Calculated properties

Task: estimate the r2SCAN+SOC result for ScAl2N3 (P3m1).
Answer: conduction-band effective mass 1.15 m0

Q: What does LAK give for frankdicksonite (barium fluoride) (at 7.5 GPa)?
A: The conduction-band effective mass is 0.50 m0.

Q: What does BLYP give for sodium hexafluoroantimonate (Fm-3m) (+3% uniaxial strain along [111])?
A: The conduction-band effective mass is 0.85 m0.

Task: estimate the LDA result for NaCl-type strontium telluride (+2.4% biaxial strain in the (110) plane, other dimensions held) (remark: doubtful).
Answer: conduction-band effective mass 0.30 m0

Task: estimate the PBE result for lead bromochloride (P4/nmm).
Answer: conduction-band effective mass 0.49 m0

Task: estimate the PBE result for HgNa2Se2 (I4/mmm).
Answer: conduction-band effective mass 0.26 m0

Task: estimate the mBJ+SOC result for C2GeSi (P-4m2) (+1% uniaxial strain along [001], other dimensions held).
Answer: conduction-band effective mass 0.33 m0

Q: What does PBEsol give for AlInO3 (R3m) (-2.4% biaxial strain in the (0001) plane)?
A: The conduction-band effective mass is 0.28 m0.

Q: What does AM05 give for MgO2Zn (P4/mmm) (-1.2% biaxial strain in the (001) plane)?
A: The conduction-band effective mass is 0.24 m0.

Q: What does PBE give for BeS2Zn (P-4m2) (+1% uniaxial strain along [100]) (remark: doubtful)?
A: The conduction-band effective mass is 0.38 m0.

Task: estimate the optB88-vdW result for PbFCl-type CaClF (-3% biaxial strain in the (001) plane).
Answer: conduction-band effective mass 0.79 m0

Q: What does PBEsol give for C2PtRb2 (P-3m1) (+1.5% biaxial strain in the (0001) plane)?
A: The conduction-band effective mass is 0.27 m0.

Task: estimate the PBE+D3 result for GaAlN2 (P3m1).
Answer: conduction-band effective mass 0.23 m0

Q: What does BLYP give for pyrite-type MgTe2 (Pa-3) (remark: doubtful)?
A: The conduction-band effective mass is 0.66 m0.

Q: What does GFN1-xTB (tight binding) give for c-boron phosphide (-3% biaxial strain in the (111) plane)?
A: The conduction-band effective mass is 0.51 m0.
In experiments on unstrained BP (zincblende, F-43m), the electron mass is 0.67 m_e (300 K).

Task: estimate the PBE result for AlBNP (P3m1) (-1% uniaxial strain along [11-20]) (remark: doubtful).
Answer: conduction-band effective mass 0.43 m0

Task: estimate the PBEsol result for half-Heusler NiSbSc (at 7.5 GPa) (remark: doubtful: the gap is so narrow that the bands may be inverted).
Answer: conduction-band effective mass 0.77 m0

Q: What does PBEsol+D3(BJ) give for zinc-blende CdTe (F-43m) (-1.5% uniaxial strain along [001])?
A: The conduction-band effective mass is 0.06 m0.
As measured, unstrained CdTe (F-43m) has an electron mass of 0.11 m_e (298 K).

Task: estimate the RPBE+D3 result for AlAs3Ga2 (I-4m2).
Answer: conduction-band effective mass 0.07 m0

Task: estimate the PBEsol result for rhombohedral sodium azide (at 10 GPa).
Answer: conduction-band effective mass 1.28 m0

Q: What does LDA give for aluminum arsenide (at 6 GPa)?
A: The conduction-band effective mass is 0.30 m0.
In the lab, AlAs (F-43m) at ambient pressure shows an electron mass of 0.71 m_e (low temperature).

Task: estimate the LDA result for cubic boron arsenide (-1.5% biaxial strain in the (001) plane).
Answer: conduction-band effective mass 0.29 m0

Task: estimate the TPSS result for AsB3PSb (Imm2).
Answer: conduction-band effective mass 0.33 m0

Task: estimate the LDA result for gallium phosphide (-1% biaxial strain in the (001) plane).
Answer: conduction-band effective mass 0.31 m0
Experimentally, GaP (F-43m) has an electron mass of 0.25 m_e (n-type, cyclotron mass, B along [100], pulsed-field cyclotron resonance).

Q: What does LDA give for CuAu-ordered InGaP2 (P-4m2) (+2% biaxial strain in the (001) plane)?
A: The conduction-band effective mass is 0.08 m0.
Measurements on InGaP2 (alloy, F-43m) find an electron mass of 0.092 m_e (film, optically detected cyclotron resonance).

Task: estimate the PBE result for B4PN3 (P-43m).
Answer: conduction-band effective mass 0.36 m0

Q: What does PBEsol give for LiF (Fm-3m) (at 6 GPa)?
A: The conduction-band effective mass is 0.95 m0.

Task: estimate the PBE result for double perovskite Br6Cs2NaY (remark: doubtful).
Answer: conduction-band effective mass 1.34 m0

Q: What does PBEsol give for B3 beryllium telluride (+1% uniaxial strain along [111])?
A: The conduction-band effective mass is 0.34 m0.

Task: estimate the rSCAN result for B2NP (P3m1).
Answer: conduction-band effective mass 0.41 m0

Task: estimate the r2SCAN result for Au2S (Pn-3m) (at 2 GPa) (remark: doubtful).
Answer: conduction-band effective mass 0.20 m0

Q: What does PBEsol give for rock-salt calcium sulfide (Fm-3m) (+1.5% biaxial strain in the (001) plane, other dimensions held) (remark: doubtful)?
A: The conduction-band effective mass is 0.41 m0.